Computed values

[HSE06@PBE] HfGe2SiO8 (P2/m): theoretical bandgap = 3.79 eV
[HSE06@PBE] GeSi5 (Imm2), (100) surface plane, film thickness: 3.9 Å, termination: H: theoretical bandgap = 2.87 eV
[DFT (r2SCAN)] B2 AlRu (Pm-3m): theoretical bandgap = 0.00 eV [lab value: band gap = 0 eV (metallic, no gap)]
[rev-vdW-DF2] In3ZrHf2C6 (P2/m): theoretical bandgap = 0.00 eV
[DFT (LDA)] SnPbCdS3 (Pm) (remark: doubtful: the gap is so narrow that the bands may be crossed or inverted): theoretical bandgap = 0.08 eV
[DFT-PBE] CdMg4O5 (R-3m): theoretical bandgap = 2.30 eV
[DFT-PBE] Fe4ZrBaP4 (C2/m), (010) surface plane, d_slab = 3.8 Å (remark: doubtful): theoretical bandgap = 0.00 eV
[HSE06@PBE] Ta2O5 (Cmmm), (010) surface plane, d_slab = 6.6 Å: theoretical bandgap = 3.73 eV [lab value: bulk Ta2O5 (phase not stated): band gap = 4.0 eV (approximate)]
[HSE03] In2CS (P3m1): theoretical bandgap = 0.32 eV
[DFT (r2SCAN)] CoIrGeSi (P21), (100) surface plane, d_slab = 9.2 Å: theoretical bandgap = 0.00 eV
[DFT-PBEsol] MgO, slab model of the (110) surface, ~12 Å thick, outermost Mg replaced by Co: theoretical bandgap = 0.00 eV
[DFT-PBE] NbTaNa2S6 (R3): theoretical bandgap = 0.96 eV